DFT results

Formula	Space group	System	Functional	Remark	Result	experiment
La2Ag4InGa3	P-4m2	neutral Ga vacancy (4-fold site), 30-atom cell, from the pure elements	DFT (PBEsol)	-	ΔEf 1.61 eV	-
MgRuCoSi	F-43m	(110) surface, 8.2 Å film	r²SCAN+rVV10	-	work function 4.27 eV	-
BaCu2GaS4	I-42m	(100) surface, 12.7 Å film	r²SCAN+D3(BJ)-ATM+SOC	doubtful: it includes the strain energy of another functional's geometry	surface energy per unit area 0.48 J/m^2	-
ordered In₀.₂Al₀.₈N	Imm2, orthorhombic	neutral V_In center, 50-atom cell, from the pure elements	r2SCAN meta-GGA	-	ΔEf 5.67 eV	-
M-YTaO₄	C2/c, monoclinic	H_O center (3-fold site), 1 in 16	r2SCAN meta-GGA	-	net μ_spin per cell 1 μB	-
Nb6VPd	I4/mmm	W substituting for V, 1 in 4	r2SCAN meta-GGA	-	unit-cell parameter a 4.605 Å; lattice constant c 12.94 Å; doped-site bond distance d_avg, averaged over the 14 nearest neighbours 2.990 Å; relative change in volume per atom 0.412 %	-
Ba₄Mg₄PbGe₃	I4mm, tetragonal	-	rSCAN	-	near-Fermi-level density of states (DOS, window half-width ≈ 0.4 eV) 0.133 states/eV per atom	-
ordered CaPbTe₀.₅S₁.₅	I4/mmm, tetragonal	-	MS0	-	calculated electronic band gap 0.91 eV	-
V₂Mn₃CoSi₂	R3m, rhombohedral	(11-20) face, 3.9 Å film	r2SCAN meta-GGA	doubtful	near-Fermi-level density of states (DOS, window half-width ≈ 0.2 eV) 0.579 states/eV per atom; spin polarization ratio near the Fermi energy -13.80 %; largest on-site spin moment 3.147 μB	-
AgMnO₂	C2/m, monoclinic	-	vdW-DF-C09	not the ground state	net magnetization 0.99 Bohr magnetons per atom	-
PdCu8	I4/mmm	(100) surface, 15.3 Å film	HISS	-	calculated electronic band gap 0.00 eV	-
AgBi₂Se₃Cl	P2₁/m, monoclinic	(0 1 0) face, 4.1 Å film	DFT-LDA	-	EA 4.29 eV	-
Nb8Ru	-	(101) film, about 9 Å thick ({310} on the underlying cubic axes)	r2SCAN meta-GGA	-	near-Fermi-level density of states (DOS, window half-width ≈ 0.2 eV) 0.939 states/eV per atom	-
Co₂Pd₂Ni	R3m, rhombohedral	-	DFT (PBEsol)	-	compression modulus 219 GPa	-
InGa₅AsSb₅	P3m1, trigonal	-	DFT-LDA	-	calculated E_gap (HOMO-LUMO) 0.000 eV	-
Y₃Pd₂Ga₃Ge	P-62m, hexagonal	-	DFT (PBEsol)	-	near-Fermi-level density of states (DOS, window half-width ≈ 0.2 eV) 0.360 states/eV per atom; Voigt–Reuss–Hill shear modulus 49.11 GPa; VRH Young's modulus 126.0 GPa; C11 170.4 GPa; C12 64.92 GPa; C13 66.61 GPa	-
La₂Ir₂Pt₂P₃	I-4m2, tetragonal	neutral V_P center (4-fold site), 36-atom cell	DFT (PBEsol)	doubtful: it relaxed to a cell whose proportions differ from the given one's by over 8%	near-Fermi-level density of states (DOS, window half-width ≈ 0.4 eV) 0.384 states/eV per atom	-
Rb₂ZrBr₆	Fm-3m, cubic	(1 1 1) face, 18.4 Å film	HISS	-	ionization energy 7.58 eV	-
Ti₃RuPd₄	P4/mmm, tetragonal	(1 1 0) face, 4.5 Å film	PET-OMAD-S (machine-learned potential)	-	surface energy per unit area 1.70 J/m^2	-
Cu2ZnSiSe4	Pmn21	Ag substituting for Cu, 1 in 8	SCAN0	-	calculated largest eigenvalue gap in the neighborhood of the Fermi level 2.493 eV; calculated E_gap (HOMO-LUMO) 2.493 eV	Cu2ZnSiSe4 (Pmn21): band gap 2.35 eV (roughly, a direct gap, at room temperature, by electrolyte electroreflectance, on a single crystal)
ordered Sn₀.₅Ge₀.₅O₂	I4₁md, tetragonal	(1 0 0) face, 9.8 Å film	HISS	-	EA 5.56 eV	-
NbMoNi₂Al₄	P-4m2, tetragonal	neutral Al_Ni center, 32-atom cell, from the pure elements	MACE-MPA-0 (machine-learned potential)	-	ΔEf -0.61 eV	-
WO₂	Fm-3m, cubic	In_W center, 1 in 8	HSE06 hybrid DFT	-	substitution energy E_sub -2.69 eV	-
BaScAuSe₃	P2₁/m, monoclinic	(0 1 0) face, 8.1 Å film	r2SCAN meta-GGA	-	calculated smallest direct gap 2.053 eV	-